Computed values

DFT (PBEsol) run on K2InAl (space group I-4m2, no. 119) finished: length of lattice vector a = 5.454 Å, unit-cell edge length c = 7.709 Å, theoretical density = 3.187 g cm⁻³, mean NN distance = 3.339 Å, average nearest-neighbor distance around K (CN = 8) = 3.339 Å
r2SCAN+D3(BJ) run on Hf2S3Se (space group P3m1), As substituting for S (site 3 of 3), 1 in 12 finished: length of lattice vector a = 3.665 Å, unit-cell edge length c = 11.85 Å, avg. dopant–NN distance (3 neighbors) = 2.632 Å, ΔV/V (per-atom volumes) = -0.457 %
DFT (PBEsol) run on Ga2AlAs3 (space group P3m1, no. 156) finished: length of lattice vector a = 4.025 Å, unit-cell edge length c = 9.837 Å
DFT (PBE) run on LaIrGe3 (space group I4mm, no. 107), Ga_Ge center (4-fold site), 6.67% Ga finished: length of lattice vector a = 4.464 Å, unit-cell edge length c = 10.22 Å, avg. dopant–NN distance (4 neighbors) = 2.632 Å, ΔV/V (per-atom volumes) = -0.017 %
DFT (PBE) run on GeSi4 (space group R-3m) finished: length of lattice vector a = 3.910 Å, unit-cell edge length c = 47.86 Å
DFT (PBEsol) run on Sn4SiGe3 (space group Pm, no. 6) finished: length of lattice vector a = 6.092 Å, cell parameter along the b axis = 4.301 Å, unit-cell edge length c = 8.582 Å
DFT (PBE) run on HgZnSe2 (space group R3m, no. 160), Sb_Hg center, 1 in 7 finished: length of lattice vector a = 4.211 Å, unit-cell edge length c = 21.57 Å, avg. dopant–NN distance (4 neighbors) = 2.795 Å, ΔV/V (per-atom volumes) = 1.942 %
DFT (PBE) run on Se (space group C2) finished: length of lattice vector a = 7.843 Å, cell parameter along the b axis = 4.530 Å, unit-cell edge length c = 5.043 Å, theoretical density = 4.391 g cm⁻³, mean NN distance = 2.400 Å, average nearest-neighbor distance around Se (CN = 2) = 2.400 Å; vs measured: Se (hexagonal, P3121): density = 4.808 g/cm³ (299 K)
DFT (PBEsol) run on rutile (titania), vanadium substituting for titanium, 1 in 8 finished: length of lattice vector a = 4.588 Å, unit-cell edge length c = 2.928 Å, avg. dopant–NN distance (6 neighbors) = 1.918 Å, ΔV/V (per-atom volumes) = -0.761 %
DFT (r2SCAN) run on Sc (space group Fm-3m) finished: length of lattice vector a = 4.651 Å, theoretical density = 2.967 g cm⁻³, mean NN distance = 3.289 Å, minimum interatomic distance = 3.289 Å; vs measured: a = 4.541 Å (diffraction); Sc (hexagonal, P63/mmc): density = 2992 kg/m³
r2SCAN+D3(BJ) run on Sn2SSe3 (space group P2/m, no. 10) finished: length of lattice vector a = 6.549 Å, cell parameter along the b axis = 3.786 Å, unit-cell edge length c = 12.34 Å, conventional unit cell angle β = 90.04 °
PBE+D3(BJ) run on Sn3PtSe8 (space group P2/m), Sb substituting for Sn (site 3 of 3), 1 in 6 finished: length of lattice vector a = 6.624 Å, cell parameter along the b axis = 3.841 Å, unit-cell edge length c = 11.35 Å, avg. dopant–NN distance (6 neighbors) = 2.776 Å, ΔV/V (per-atom volumes) = 0.177 %
DFT (PBEsol) run on CuCrSe2 (space group R3m) finished: length of lattice vector a = 3.682 Å, unit-cell edge length c = 18.80 Å, theoretical density = 6.173 g cm⁻³, mean NN distance = 2.385 Å, minimum interatomic distance = 2.309 Å; vs measured: a = 3.676, c = 19.37 Å (rhombohedral)
DFT (PBE) run on CaZn2Sb2 (space group P-3m1, no. 164), Ga_Zn center, 1 in 12 finished: length of lattice vector a = 4.522 Å, unit-cell edge length c = 7.438 Å, avg. dopant–NN distance (4 neighbors) = 2.780 Å, ΔV/V (per-atom volumes) = 0.675 %
DFT (PBEsol) run on HfTiO4 (space group Pc) finished: length of lattice vector a = 4.933 Å, cell parameter along the b axis = 4.946 Å, unit-cell edge length c = 5.313 Å
DFT (PBE) run on zinc-blende SiGe (space group F-43m) finished: length of lattice vector a = 5.600 Å, theoretical density = 3.810 g cm⁻³, mean NN distance = 2.425 Å, average nearest-neighbor distance around Ge (CN = 4) = 2.425 Å
DFT (PBEsol) run on HfCoNiSi2 (space group I-4m2, no. 119) finished: length of lattice vector a = 3.688 Å, unit-cell edge length c = 9.630 Å, theoretical density = 8.934 g cm⁻³, mean NN distance = 2.356 Å, minimum interatomic distance = 2.233 Å
PBE+D3(BJ) run on NiBrI (space group R3m, no. 160), Cl_I center, 1 in 8 finished: length of lattice vector a = 3.753 Å, unit-cell edge length c = 18.29 Å, avg. dopant–NN distance (3 neighbors) = 2.432 Å, ΔV/V (per-atom volumes) = -1.523 %
PBE+D3(BJ) run on HfZrS4 (space group P-3m1, no. 164), As_S center (next to 3 Hf), under +1.5% of biaxial strain in the (0001) plane, 1 in 16 finished: length of lattice vector a = 3.670 Å, unit-cell edge length c = 11.30 Å, avg. dopant–NN distance (3 neighbors) = 2.691 Å, ΔV/V (per-atom volumes) = -0.774 %
DFT (PBEsol) run on TaN (tantalum mononitride), (10-10)-oriented film, about 8 Å thick finished: length of lattice vector a = 2.898 Å, cell parameter along the b axis = 5.184 Å, mean NN distance = 2.078 Å, thickness excluding van der Waals radii = 5.590 Å
DFT (PBEsol) run on Pb2ZrGeO6 (space group I4mm, no. 107), N_O center (site 3 of 3), 16.7% N finished: length of lattice vector a = 5.403 Å, unit-cell edge length c = 9.235 Å, avg. dopant–NN distance (2 neighbors) = 2.257 Å, ΔV/V (per-atom volumes) = 6.732 %
DFT (PBE) run on Hf3ZrSe8, nanosheet finished: length of lattice vector a = 7.559 Å, mean NN distance = 2.689 Å, thickness excluding van der Waals radii = 3.155 Å, average nearest-neighbor distance around Hf (CN = 6) = 2.689 Å
DFT (r2SCAN) run on GaAl2N3 (space group Cm, no. 8) finished: length of lattice vector a = 11.47 Å, cell parameter along the b axis = 3.132 Å, unit-cell edge length c = 7.420 Å
DFT (PBE) run on In4SbAs3 (space group P-43m, no. 215), Sn_Sb center, 1 in 4 finished: length of lattice vector a = 6.308 Å, avg. dopant–NN distance (4 neighbors) = 2.790 Å, ΔV/V (per-atom volumes) = 0.101 %
rev-vdW-DF2 run on Mo2S2SeTe (space group P3m1, no. 156), P_Te center, 1 in 4 finished: length of lattice vector a = 3.276 Å, unit-cell edge length c = 12.79 Å, avg. dopant–NN distance (3 neighbors) = 2.454 Å, ΔV/V (per-atom volumes) = -2.149 %
DFT (PBEsol) run on ScNbCS (space group R3m, no. 160), B_C center, 14.3% B finished: length of lattice vector a = 3.315 Å, unit-cell edge length c = 17.65 Å, avg. dopant–NN distance (6 neighbors) = 2.285 Å, ΔV/V (per-atom volumes) = 0.690 %
DFT (PBEsol) run on SnGeSiN4 (space group Pm, no. 6), Al_Si center (site 2 of 2), 1 in 4 finished: length of lattice vector a = 8.160 Å, cell parameter along the b axis = 3.140 Å, unit-cell edge length c = 8.211 Å, avg. dopant–NN distance (4 neighbors) = 1.877 Å, ΔV/V (per-atom volumes) = 2.108 %
DFT (r2SCAN) run on BC8 carbon finished: length of lattice vector a = 4.473 Å
DFT (LDA) run on MgZn3O4 (space group P3m1, no. 156) finished: length of lattice vector a = 3.213 Å, unit-cell edge length c = 10.25 Å
DFT (PBEsol) run on BeTiNi2 (space group P4/mmm, no. 123) finished: length of lattice vector a = 2.597 Å, unit-cell edge length c = 6.334 Å
r2SCAN+D3(BJ) run on NbSnS3Se (space group Cm) finished: length of lattice vector a = 13.41 Å, cell parameter along the b axis = 3.595 Å, unit-cell edge length c = 13.13 Å, theoretical density = 4.641 g cm⁻³, mean NN distance = 2.476 Å, conventional unit cell angle β = 119.1 °
DFT (PBEsol) run on GaIn3O6 (space group R3), Zr substituting for In (site 2 of 3), 1 in 12 finished: length of lattice vector a = 5.402 Å, unit-cell edge length c = 14.27 Å, avg. dopant–NN distance (6 neighbors) = 2.120 Å, ΔV/V (per-atom volumes) = 0.939 %